r2SCAN meta-GGA run on NbNaS6 [No. 9], Cl_S (site 1 of 6), 1-in-24 replacement finished: M_tot per cell = 1 Bohr magnetons, highest spin moment of any atom = 0.571 Bohr magnetons
HSEsol run on Ni3PtFeMn [No. 99], (110) surface plane, slab thickness = 3.7 Å finished: calculated Eg = 0.0 eV
r2SCAN meta-GGA run on Cu2Al2Se3Te [C2], Bi substituting for Se (site 2 of 2), 1 in 12 finished: calculated maximum bandgap in the neighbourhood of the Fermi energy = 1.035 eV, calculated energy gap between occupied and unoccupied states = 0.000 eV
PBEsol+DMFT run on Al3PtMn2 [No. 123] finished: largest local d moment surviving at long times in the paramagnet = 1.489 Bohr magnetons, maximum instantaneous local moment of a d shell = 2.341 Bohr magnetons, quasiparticle mass renormalization = 2.856
r2SCAN meta-GGA run on AlAu4 [No. 87] finished: DOS near EF (about ±0.4 eV) = 0.264 states/eV per atom
r2SCAN+rVV10 run on VTiSi4 [No. 12] finished: DOS near EF (about ±0.4 eV) = 0.416 states/eV per atom
GGA-PBEsol run on AlAgSe2 [No. 115] finished: V/N = 24 Å³/atom [expt.: AlAgSe2 (I-42d): volume = 23.83 Å³/atom (diffraction)]
r2SCAN meta-GGA run on Sn2ZnBeAs4 [No. 82], (100) surface plane, slab thickness = 8.6 Å finished: E_vac − E_VBM = 4.9 eV
r2SCAN+rVV10 run on Co3ZrSc2 [No. 164], Vac_Sc[0] (site 1 of 3), 36-atom cell, chemical potentials of the pure elements (remark: doubtful: it includes the strain energy of another functional's geometry) finished: ΔEf = 4.4 eV
GGA-PBEsol run on CdI2-type SiS2 [P-3m1], Ir substituting for Si, 1 in 9 (remark: doubtful: it includes the strain energy of another functional's geometry) finished: energy of substitution = 0.5 eV
r2SCAN meta-GGA run on Pb6Se5Te [No. 164] finished: calculated Eg = 0.7 eV
PET-MAD-S 1.6 (machine-learned potential) run on YPd6Zn5 [Cmmm] finished: formation energy from the elements = -0.6 eV atom⁻¹
GGA-PBEsol run on BaAg2Sn2 [Fmmm] finished: V/N = 26 Å³/atom [expt.: BaAg2Sn2 (I4/mmm): volume = 26.26 Å³/atom (diffraction)]
HSE06 hybrid DFT run on InZr2N [No. 11], O_N, 1-in-8 replacement finished: DOS near EF (about ±0.4 eV) = 0.426 states/eV per atom
WC run on Zn3CdMgTe5 [No. 8], (010) surface plane, slab thickness = 4.4 Å (remark: doubtful: it includes the strain energy of another functional's geometry) finished: surface energy = 0.3 J/m²
HSE06+D3 run on Pt3PdS8 [R-3m], sheet, 1 layer finished: cleaving energy = 0.3 J/m²